DFT results

* Rh₂VSn in I4/mmm, no. 139: SCAN formation energy from the elements -0.51 eV per atom
* Ag3PO4 in P-43n: revPBE formation energy from the elements -0.95 eV per atom; vs experiment: formation enthalpy = -988.31 kJ/mol
* B2 ScRu in Pm-3m, no. 221: HSEsol formation energy from the elements -0.68 eV per atom; vs experiment: formation enthalpy = -89 kJ/mol (powder, direct synthesis calorimetry)
* La₃LuSe₆ in Pnnm, no. 58: hybrid DFT (HSE06) formation energy from the elements -2.24 eV per atom